DFT results

## TiSiO4 (space group P2)
PBEsol results
atomic volume: 15.9 Å^3/atom

## I₂P₂PbSb₂ (space group #160)
PET-MAD-S 1.6 (machine-learned potential) results
atomic volume: 29.3 Å^3/atom

## cadmium(II) chloride (CdCl₂) (space group #166), +0.75% equibiaxial strain in (0001)
LDA results
atomic volume: 23.6 Å^3/atom
experimental value: unstrained CdCl2 (R-3m): volume 24.94 Å³/atom (diffraction)

## Ba₂O₆TiZr (space group #99), +1% uniaxial strain parallel to [100]
PET-MAD-S 1.6 (machine-learned potential) results
atomic volume: 14.0 Å^3/atom